DFT results

Compound, Symmetry, Case, Functional, Volume [Å³ per atom], lab value
ordered Ba0.5Ca0.5TiO3, P4/mmm, -, DFT-LDA, 11.7, -
RuNiSnSi, Pmn2_1, (100) in-plane biaxial strain of +0.8%, PET-MAD-S 1.6 (machine-learned potential), 15.6, -
lead metastannate (PbSnO3), P4mm, -, DFT-LDA, 13.4, PbSnO3 (Fd-3m): volume = 15.39 Å³/atom (diffraction)
SrMgS2, R-3m, +2% uniaxial strain along [11-20], PET-MAD-S 1.6 (machine-learned potential), 22.5, -
Al2GaP3, P3m1, -, GGA-PBE, 20.9, -
TiTa2NbO8, Pmmm, -, GGA-PBE, 11.8, -
YMnSi, P4/nmm, -, PET-OMat-S (machine-learned potential), 18.4, -
Al3NP2, P3m1, -, r²SCAN, 16.8, -
Ga5AlN6, Cm, at a pressure of 5 GPa, GFN1-xTB (tight binding), 12.3, -
ordered TlGaS0.25Se1.75, P3m1, -, r2SCAN+D3(BJ), 27.1, -
TaSi3C4, Cm, -, r²SCAN, 10.8, -
ZrSnO4, C2, -, SevenNet-0 (machine-learned potential), 26.6, -